1. GaRbBr4 (I4_1/a, No. 88): DFT-HSE06 calculated smallest direct band-gap energy Eg,dir 4.50 eV
2. S2Br2 (disulfur dibromide) (Aea2, No. 41): DFT-HSE06 calculated smallest direct band-gap energy Eg,dir 3.13 eV
3. GaCsO2 (Ima2, No. 46): DFT-HSE06 calculated smallest direct band-gap energy Eg,dir 4.91 eV
4. InAgSiS4 (I-4, No. 82): r2SCAN+rVV10 calculated smallest direct band-gap energy Eg,dir 2.56 eV
5. AuAgCs2F8 (Fmmm, No. 69): DFT-HSE06 calculated smallest direct band-gap energy Eg,dir 3.50 eV
6. HfHgTl2Te4 (I-42m, No. 121): DFT-HSE06 calculated smallest direct band-gap energy Eg,dir 1.69 eV
7. Cu3KO4 (P4/mmm, No. 123): DFT-HSE06 calculated smallest direct band-gap energy Eg,dir 2.82 eV
8. Be7Cu2Te8 (P-4m2, No. 115): DFT-HSE06 calculated smallest direct band-gap energy Eg,dir 2.03 eV
9. K2S2 (P-62m): HSEsol calculated smallest direct band-gap energy Eg,dir 2.92 eV, mass per unit volume 2.00 g/cm³, energy relative to the most stable decomposition products -46 meV atom⁻¹ [experiment: density = 1.973 g/cm³]
10. CuNaS (P6_3/mmc, No. 194): HSEsol calculated smallest direct band-gap energy Eg,dir 1.51 eV, mass per unit volume 3.77 g/cm³, energy relative to the most stable decomposition products -24 meV atom⁻¹
11. ZrIBr (Pmn21): r2SCAN+rVV10 calculated smallest direct band-gap energy Eg,dir 0.50 eV
12. NaF (P63/mmc): DFT-HSE06 calculated smallest direct band-gap energy Eg,dir 8.35 eV, mass per unit volume 2.79 g/cm³ [experiment: NaF (Fm-3m): band gap = 11.5 eV; NaF (phase not stated): density = 2.847 g/cm³ (single crystal, 80 K)]
13. Be3N2 (beryllium nitride) (P6_3/mmc, No. 194): DFT-HSE06 calculated smallest direct band-gap energy Eg,dir 6.17 eV [experiment: Be3N2 (Ia-3): band gap = 3.8 eV (film, ellipsometry)]
14. Ga2S3 (gallium(III) sulfide) (P2_1/c, No. 14): DFT-HSE06 calculated smallest direct band-gap energy Eg,dir 3.38 eV [experiment: Ga2S3 (Cc): band gap = 3.2 eV]
15. LiAlTe2 (lithium aluminum telluride) (P3m1, No. 156): r2SCAN+D3 calculated smallest direct band-gap energy Eg,dir 0.92 eV
16. HgCa2Sb2 (Cmc2_1, No. 36): DFT-HSE06 calculated smallest direct band-gap energy Eg,dir 0.73 eV, mass per unit volume 5.86 g/cm³, energy relative to the most stable decomposition products -34 meV atom⁻¹
17. AgTmSe2 (P2_12_12_1, No. 19): DFT-HSE06 (remark: 4f levels left out) calculated smallest direct band-gap energy Eg,dir 2.02 eV
18. Cd3HfK2As4 (C222, No. 21): DFT-HSE06 calculated smallest direct band-gap energy Eg,dir 1.88 eV
19. Mn5Cs3O12 (Pm, No. 6): r2SCAN+U calculated smallest direct band-gap energy Eg,dir 0.62 eV
20. Pb2BiSbO6 (R-3): DFT-HSE06 calculated smallest direct band-gap energy Eg,dir 3.22 eV
21. ordered Hg0.8Cd0.2O (P1, No. 1): HSE06+D3 calculated smallest direct band-gap energy Eg,dir 2.43 eV, mass per unit volume 10.66 g/cm³, energy relative to the most stable decomposition products 12 meV atom⁻¹
22. CuSi4P3 (Pc, No. 7): DFT-HSE06 calculated smallest direct band-gap energy Eg,dir 0.75 eV
23. CoNiSe2 (P-3m1, No. 164): DFT-r2SCAN calculated smallest direct band-gap energy Eg,dir 0.20 eV
24. Cr2Li3O5 (P1, No. 1): r2SCAN+U calculated smallest direct band-gap energy Eg,dir 0.50 eV